formula, space group, theory, volume [Å³ per atom], observed
LaOs3Si2, P6/mmm, r2SCAN, 16.9, -
CsReCl4, I4/mcm, r²SCAN+rVV10, 32.8, -
Fe3Pd, P4/mbm, r2SCAN, 13.0, Fe3Pd (Pm-3m): volume = 13.91 Å³/atom (diffraction)
K2AgAu, Cmcm, r2SCAN, 30.2, -
lithia (Li2O), P2/m, r²SCANh, 8.2, Li2O (Fm-3m): volume = 8.18 Å³/atom (diffraction)
CsTiF4, Cmcm, r2SCAN, 18.8, CsTiF4 (P4/nmm): volume = 16.91 Å³/atom (diffraction)
Ba2YGaTe5, P-1, r2SCAN, 36.3, "Ba2YGaTe5 (Cmc21): volume = 34.73 Å³/atom (153 K, diffraction)"
Sr2NiMnO6, Fm-3m, r2SCAN, 11.0, -